Calculated properties

Crystal  Space group  System  Functional  Remark  Result  experimental value
tetragonal ordered Mg0.5Zn0.5SnAs2  No. 82  -1% biaxial strain in the (100) plane  LC-ωPBE  -  calculated band gap 5.49 eV  -
wurtz-stannite CdAg2SiS4  -  -  PBEsol  without LO-TO splitting  ω_max(Γ) 513 1/cm  -
rhombohedral ordered MgS0.25Se0.5Te0.25  No. 160  -  PBEsol+D3(BJ)  -  harmonic average of the effective mass of holes over crystal directions 0.473 m0  -
tetragonal Mo-In compound Mo3In  No. 123  -  optB88-vdW  -  Debye temperature from elastic wave velocities 339.8 K  -
hexagonal Rb2NaP (rubidium sodium phosphide)  No. 194  -1.5% biaxial strain in the (0001) plane  HLE17  -  calculated band gap 0.94 eV  -
Al5P3Bi2  R3m  on the lattice of Al5P3Sb2  BEEF-vdW  -  density of states N(E) averaged over approximately EF ± 0.2 eV 0.094 states/eV per atom  -
rhombohedral ZrSe2 (zirconium selenide)  No. 166  -  rVV10  -  frequency of the lowest Γ-point optical mode (negative values denote imaginary frequencies) 90.14 1/cm  -
monoclinic GeSe2O6  No. 14  -0.5% biaxial strain in the (100) plane  HSE06  -  calculated minimum vertical band gap 5.875 eV  unstrained GeSe2O6 (P21/c): band gap 5.27 eV (powder, optical diffuse reflectance)
TaRuNiAl  P4mm  -  PBEsol  -  atomic volume 13.8 Å3/atom  -
tetragonal RbLiMgS2 (rubidium lithium magnesium sulfide)  No. 119  on the lattice of KLiMgS2  PBEsol  -  average nearest-neighbour interatomic distance 2.640 Å; average of the 20 shortest interatomic distances from the Rb site 3.753 Å  -
tetragonal ordered Ti3Mo0.5W1.5Al  No. 107  -  PBEsol  -  density of states N(E) averaged over approximately EF ± 0.4 eV 0.994 states/eV per atom; G_Hill 62.42 GPa; E_Hill 165.9 GPa; highest phonon frequency at q = 0 for the cell used in the calculation 339.9 1/cm; E_mix (ref. Ti3Mo2Al and Ti3W2Al, both P4/mmm) 0.465 meV atom⁻¹; Hill-averaged Poisson ratio 0.329  -
tetragonal BaCo2Sb2 (barium cobalt antimonide)  No. 139  -  PBEsol+DMFT  -  long-time d-shell moment in the paramagnet (maximum over sites) 0.528 Bohr magnetons; largest unscreened (instantaneous) d-shell local moment 1.449 Bohr magnetons; quasiparticle mass renormalisation 1.833  -
Pb6CdSe7  I4/mmm  -  r²SCAN+rVV10  -  atomic volume 28.2 Å3/atom  -
AsTeCl  P63mc  -  PET-MAD-S 1.6+D3(BJ) (machine-learned potential)  -  bulk modulus K 29 GPa  -
YAgAs  P-6m2  on the lattice of YPdAs  HSE06  -  calculated band gap 0.00 eV  -
W2IrRh  Cmmm  -  rSCAN  doubtful  average electron speed at the Fermi level 6.962 10⁵ m/s  -